C15 Ni$_2$La; PBE; volume per atom: 17 A^3/atom [experimental value: volume 15.86 Å³/atom (diffraction)]
NbIr (P4/mmm); optB86b-vdW; volume per atom: 16 A^3/atom [experimental value: volume 15.68 Å³/atom (diffraction)]
D022 Al$_3$Ta; r2SCAN; volume per atom: 16 A^3/atom [experimental value: volume 15.75 Å³/atom (293 K, diffraction)]
GaBP$_2$ (P3m1, no. 156), +3% (0001) biaxial strain; PBEsol; volume per atom: 16 A^3/atom
AlAg$_2$Mg (Fm$\bar{3}$m, no. 225); PET-OMAD-S (machine-learned potential); volume per atom: 17 A^3/atom
TaGa2 (P6/mmm); PBEsol; volume per atom: 16 A^3/atom
Ru3Ag (P4/mmm); PBE; volume per atom: 15 A^3/atom
GaAlN2 (P3m1); PBE+D3; volume per atom: 11 A^3/atom
LiF (Fm-3m); PBE; volume per atom: 8 A^3/atom [experimental value: volume 8.17 Å³/atom (diffraction)]
cubic perovskite CsCdF3 (Pm-3m); r2SCAN; volume per atom: 18 A^3/atom
AlB$_3$N$_4$ (P$\bar{4}$m2, no. 115), -2.25% (100) biaxial strain; PBEsol; volume per atom: 7 A^3/atom
L11 CuPt (R$\bar{3}$m, no. 166), under 15 GPa; EAM (force field); volume per atom: 12 A^3/atom
TiTa$_3$C$_2$ (P3m1, no. 156); PET-OMat-S (machine-learned potential); volume per atom: 14 A^3/atom
gamma-CuTi (P4/nmm, no. 129), +1% (001) biaxial strain; PET-OMat-S (machine-learned potential); volume per atom: 14 A^3/atom [experimental value: unstrained CuTi (P4/nmm): volume 14.22 Å³/atom (diffraction)]
Li (Fm$\bar{3}$m, no. 225); WC; volume per atom: 20 A^3/atom [experimental value: volume 21.35 Å³/atom (diffraction)]
Na$_2$O (Fm$\bar{3}$m, no. 225); PBEsol; volume per atom: 14 A^3/atom [experimental value: volume 14.25 Å³/atom (diffraction)]
LiI (Fm-3m), +2% uniaxial strain along [001]; MACE-MPA-0 (machine-learned potential); volume per atom: 28 A^3/atom [experimental value: unstrained LiI (Fm-3m): volume 27.00 Å³/atom (diffraction)]
HInO$_2$ (Pmn2$_1$, no. 31); PBE; volume per atom: 10 A^3/atom [experimental value: volume 9.80 Å³/atom (diffraction)]
6H-SiC, initial space group P63mc; r2SCAN; volume per atom: 10 A^3/atom [experimental value: volume 10.36 Å³/atom (6-layer polytype, diffraction)]
wurtzite GaN (P63mc), -0.75% biaxial strain in the (0001) plane; PBEsol; volume per atom: 11 A^3/atom [experimental value: unstrained GaN (P63mc): volume 11.52 Å³/atom (diffraction)]
Y2C (R-3m), at 1.5 GPa; PET-OMAD-S (machine-learned potential); volume per atom: 22 A^3/atom [experimental value: Y2C (R-3m) at ambient pressure: volume 22.71 Å³/atom (diffraction)]
full-Heusler HfNi2Sn (Fm-3m); LDA; volume per atom: 14 A^3/atom [experimental value: volume 15.19 Å³/atom (diffraction)]
BaAlGe (I41md); PBEsol; volume per atom: 27 A^3/atom
half-Heusler PtTiGe, under 6 GPa; r2SCAN+SOC; volume per atom: 17 A^3/atom
fluorite CdF$_2$ (Fm$\bar{3}$m, no. 225), -1.6% (001) biaxial strain; PET-OMat-S (machine-learned potential); volume per atom: 14 A^3/atom [experimental value: unstrained CdF2 (Fm-3m): volume 13.03 Å³/atom (diffraction)]
defect chalcopyrite HgGa2S4 (I-4); LDA; volume per atom: 21 A^3/atom [experimental value: volume 22.21 Å³/atom (diffraction)]
w-AlN, under 3 GPa; PBE; volume per atom: 11 A^3/atom [experimental value: AlN (P63mc) at ambient pressure: volume 10.43 Å³/atom (diffraction)]
Al$_3$Cu (Pm$\bar{3}$m, no. 221); PET-OMAD-S (machine-learned potential); volume per atom: 15 A^3/atom
Au$_3$Li (Pm$\bar{3}$m, no. 221); LAK; volume per atom: 18 A^3/atom [experimental value: volume 15.68 Å³/atom (diffraction)]
rock-salt AgCl (Fm$\bar{3}$m, no. 225), under 6 GPa; LDA; volume per atom: 18 A^3/atom [experimental value: AgCl (Fm-3m) at ambient pressure: volume 21.33 Å³/atom (diffraction)]
fcc Zr; EAM (force field); volume per atom: 23 A^3/atom [experimental value: Zr (Im-3m): volume 23.72 Å³/atom (diffraction)]
YRbS$_2$ (R$\bar{3}$m, no. 166); rVV10; volume per atom: 27 A^3/atom [experimental value: volume 26.95 Å³/atom (302 K, diffraction)]